Computed values

Formula  Symmetry  Case  Theory  Remark  Formation energy [eV/atom]  lab value
RhSnPb  Cmce  1 + 1 superlattice  WC  doubtful: it includes the strain energy of another functional's geometry  -0.21  -
AuAlZn  P4/nmm, No. 129  superlattice with 1/1 periodicity  r2SCAN  -  -0.31  -
SrAgBiS3  P2_1/m, No. 11  -  HSE06  -  -0.91  -
B2 RhAl  Pm-3m  -  HSE06  doubtful: it includes the strain energy of another functional's geometry  -1.36  formation enthalpy = -212.7 kJ/mol (powder, direct synthesis calorimetry)
LuGe  Cmcm, No. 63  -  WC  doubtful: it includes the strain energy of another functional's geometry  -0.85  -
SrPb2  P-3m1, No. 164  -  r2SCAN  -  -0.53  -
Rb2KCu3AsP  R3m, No. 160  -  r2SCAN  -  -0.37  -
Ir2TeSeF2  P3m1, No. 156  superlattice with 2/2 periodicity  LDA  doubtful: it includes the strain energy of another functional's geometry  -0.64  -
SrCaAg2AsP  P3m1, No. 156  superlattice with 1/1 periodicity  LDA  doubtful: this method may have relaxed the cell to another structure than the given one  -0.85  -
CuInSeS  P-4, No. 81  superlattice with 2/2 periodicity  N12  -  -0.40  -
YCu3As2  P-3m1, No. 164  -  PET-MAD-S 1.6 (machine-learned potential)  -  -0.57  -
CsNiS2  R-3m, No. 166  -  r²SCAN+rVV10  doubtful: it includes the strain energy of another functional's geometry  -0.71  -